Simulation summary

rhombohedral Ni₂Se₃ (nickel selenide) (R3̄, rhombohedral) (-1% biaxial strain in the (0001) plane) was studied in r2SCAN, where its average DOS within approximately ±0.2 eV of the Fermi level equals 0.586 states/eV per atom, its strain energy equals 1.939 meV/atom and its ⟨σ_∥⟩ (tension positive) equals -1.680 GPa.
In experiments on SrHfO3 (Pnma), the band gap is 6.1 eV (film, spectroscopic ellipsometry). Within HSE06, tetragonal SrHfO3 (I4/mcm) (+0.75% uniaxial strain along [110]) is found to have a calculated smallest direct gap of 5.662 eV, a strain energy of 0.588 meV/atom and a uniaxial stress (+ tensile, − compressive) of 2.085 GPa.
Within r2SCAN, monoclinic Sc₅SiSe₄S (C2/m, monoclinic) (-3% biaxial strain in the (001) plane) is found to have an average DOS within approximately ±0.4 eV of the Fermi level of 0.222 states/eV per atom, a strain energy of 23.02 meV/atom and a ⟨σ_∥⟩ (tension positive) of -5.891 GPa.
tetragonal V₇Pd intermetallic (I4/mmm, tetragonal) was studied in RPA@r2SCAN, where its heat of formation equals -0.11 eV/atom.
Within PBEsol, orthorhombic Sn₄CSi₃ (Amm2, orthorhombic) (+0.5% biaxial strain in the (001) plane) is found to have a V/N of 24.1 A^3/atom.
rhombohedral ordered Zr₀.₇₅Ti₀.₂₅S₂ (R3̄m, rhombohedral) (at 1 GPa) was studied in rev-vdW-DF2, where its V/N equals 21.6 A^3/atom.
Within LDA, trigonal AuIn₂SnBi intermetallic (P3m1, trigonal) is found to have a V/N of 25.9 A^3/atom.
triclinic KPH (P1, triclinic) (+3% uniaxial strain along [100]) was studied in vdW-DF2 (remark: doubtful), where its reciprocal of the direction-averaged inverse hole effective mass equals 2.319 m₀.
NaTlZn2P2 (P-3m1) was studied in PBEsol (remark: without LO-TO splitting), where its highest-frequency Γ mode without LO–TO splitting equals 350 cm^-1.
Measurements on unstrained BaIn2O4 (monoclinic, P21/c) find a band gap of 2.8 eV (powder, diffuse reflectance). monoclinic BaIn₂O₄ (barium indium oxide) (P2₁/m, monoclinic) (-0.8% biaxial strain in the (100) plane) was studied in vdW-DF, where its calculated smallest direct gap equals 2.487 eV.
tetragonal Pd₂Si₃ (palladium silicide) (P4̄c2, tetragonal) was studied in LDA, where its calculated band gap E_g equals 0.00 eV.
Hf3Nb3Pt2 (Pmm2) (-4.5% uniaxial strain along [010]) was studied in vdW-DF2, where its V/N equals 19.2 A^3/atom.
Within r2SCAN, monoclinic CdAl₄As₂P₂S (Pm, monoclinic) (-0.75% biaxial strain in the (001) plane) is found to have a strain energy of 1.380 meV/atom and a ⟨σ_∥⟩ (tension positive) of -1.283 GPa.
KNaMnH6 (P4/nmm) was studied in DSH, where its net magnetization equals 0.33 μB per atom.
orthorhombic Nb₃C₄ (niobium carbide) (Immm, orthorhombic) was studied in rMS-RPBEl, where its V/N equals 10.4 A^3/atom.
Within HSE06, orthorhombic Sr₂GeO₄ (Fddd, orthorhombic) (+0.8% uniaxial strain along [100]) is found to have a calculated smallest direct gap of 5.310 eV.
In the lab, unstrained GaSe (P63/mmc) shows a smallest direct gap of 1.97 eV (powder, diffuse reflectance). Within rev-vdW-DF2, 2H beta-GaSe (+0.5% uniaxial strain along [0001]) is found to have a calculated smallest direct gap of 0.745 eV.
Within PBEsol+SOC, monoclinic LaMnOTe₂ (C2/m, monoclinic) is found to have an average DOS within approximately ±0.2 eV of the Fermi level of 0.309 states/eV per atom, a highest spin moment of any atom of 3.996 μ_B and a maximum absolute local orbital moment of 0.071 μ_B.
triclinic C₁₂H₁₀AgN₁₂ (P1̄, triclinic) was studied in r2SCAN+D3(BJ), where its average DOS within approximately ±0.4 eV of the Fermi level equals 0.080 states/eV per atom.
monoclinic Cs₂Te₅ (cesium telluride) (C2/m, monoclinic) was studied in revTPSS, where its calculated smallest direct gap equals 0.787 eV.
In the lab, unstrained C13H11Br2N2Sb (Cm) shows a volume of 12.23 Å³/atom (120 K, diffraction). monoclinic C₁₃H₁₁Br₂N₂Sb (Cm, monoclinic) (-0.8% biaxial strain in the (001) plane) was studied in PBEsol, where its V/N equals 13.1 A^3/atom.
Within optB88-vdW, Co4PtCu (Pmm2) is found to have an average DOS within approximately ±0.2 eV of the Fermi level of 0.988 states/eV per atom, a near-E_F spin polarization of -64.73 % and a highest spin moment of any atom of 1.664 μ_B.
Within PBEsol, orthorhombic Ba₂RhPdSn₄ intermetallic (Amm2, orthorhombic) (-1.5% biaxial strain in the (100) plane) is found to have a strain energy of 2.746 meV/atom and a ⟨σ_∥⟩ (tension positive) of -1.130 GPa.
Within PET-MAD-S 1.6+D3(BJ) (machine-learned potential), rhombohedral CaAgTeBr (R3̄m, rhombohedral) is found to have a Hill shear modulus of 12.91 GPa, an aggregate Young's modulus Y (VRH) of 33.57 GPa, a stiffness matrix element C11 of 57.07 GPa, a stiffness matrix element C12 of 27.51 GPa, a stiffness matrix element C13 of 19.28 GPa and a stiffness matrix element C33 of 28.11 GPa.